Computed values

Fe2P-type Pt2Ge (compare: structure) was studied in PBEsol against the same structure relaxed again, where its PBEsol energy above the lower-energy polymorph reported for this attempt equals 27 meV atom⁻¹.
Ba2TaSbO6 in R3 was studied in r2SCAN, where its formation enthalpy equals -2.74 eV/atom.
Within r2SCAN, AgHgVO4 (113) in Fdd2 is found to have a surface energy per unit area of 0.49 J m-2.
Within r2SCAN, Co6NbTe3 in P21/m (remark: the magnetic order is undecided) is found to have a net magnetic moment μ of 0.32 μ_B/atom.
Within r2SCAN, La12Ir5OsO36 in P-1 is found to have a max. atomic moment of 1.11 Bohr magnetons, a saturation magnetization of 0.01 T and a FM stabilisation energy against the most favourable competing order of -22 meV per magnetic atom.
Within r2SCAN, ThMg2P2 in P-3m1 is found to have an elastic shear modulus of 47 GPa and an elastic modulus (E) of 119 GPa.
Within HSE06, BiInS3 in Pnma is found to have a computed band gap of 1.49 eV. In the lab, BiInS3 (Pnma) shows a band gap of 1.3 eV (film, 500 nm, optical absorption).
NaPO3 in P-1 was studied in r2SCAN, where its net magnetic moment μ equals 0.00 μ_B/atom.